At the DD-r2SCANH level, ZnSiO₃ (Ibam, no. 72) (remark: doubtful: a label or description may not fit the structure that was computed) shows a theoretical energy band gap of 7.8 eV.
According to MS0, CaYSe₂ (P6₃/mmc, no. 194) has a DOS near E_F (about ±0.2 eV) of 0.381 states/eV per atom and a relative energy E_rel (reference: R-3m structure) of 52.36 meV atom⁻¹.
At the DFT (PBEsol) level, BaSrTi2O6 (Pmm2) (remark: without LO-TO splitting) shows a highest Γ-point phonon frequency of 717 cm-1.
According to hybrid DFT (HSE06), Sc₂PtCu₂ (I4/mmm, no. 139) (-0.8% uniaxial strain along [110]) has a theoretical energy band gap of 0.0 eV.
According to DFT (PBEsol), Hg₃SeTe₂ (Cm, no. 8) (Cm order) has a theoretical energy band gap of 0.0 eV.
According to AM05, La₄SbP₂Se (P2/m, no. 10) has a DOS near E_F (about ±0.2 eV) of 0.325 states/eV per atom.
According to DFT (PBEsol), CdSc₄P₄Se (R3m, no. 160) has a reciprocal of the direction-averaged inverse hole effective mass of 2.243 m₀.
At the DFT (r2SCAN) level, Cu₃VO₄ (I-42m, no. 121) shows a theoretical energy band gap of 0.4 eV. In experiments on it, the optical gap is 1.17 eV (roughly, at an unstated temperature, by diffuse reflectance, on a powder).
At the HSE06+D3(BJ) level, C₄H₅N₃Te (P-1, no. 2) shows a lowest Γ-point phonon frequency excluding acoustic modes (imaginary reported as negative) of 29.47 cm-1.
According to DFT (r2SCAN), scheelite-type LuVO₄ (I4₁/a, no. 88) (-2.4% biaxial strain in the (110) plane) (remark: doubtful) has a reciprocal of the direction-averaged inverse hole effective mass of 1.856 m₀.
At the DFT (PBEsol) level, Co₂Rh₅Pt (I4/mmm, no. 139) shows a cell volume per atom of 13 Å^3/atom.
At the DFT (PBEsol) level, IrGe (P6₃/mmc, no. 194) shows a bulk modulus of 208 GPa.
According to hybrid DFT (HSE06), LaY₂O₄ (Cmcm, no. 63) (+1.5% biaxial strain in the (001) plane, other dimensions held) has a strain energy per atom of 7.194 meV atom⁻¹ and a mean in-plane normal stress in the tension-positive convention of 5.093 GPa.
According to DFT (PBEsol), Ca₂PH (P4/nmm, no. 129) has a m_e* of 0.62 m₀.
According to DFT-LDA, K₂FeSe₂O₆ (R-3m, no. 166) has a net magnetic moment μ of 0.4 μ_B/atom.
According to DFT (PBEsol), MnRuNi₂Al₄ (P4/mmm, no. 123) has a speed of sound (shear waves, polycrystal) of 3.398 km s⁻¹ and a θ_D from elastic constants of 489.7 K.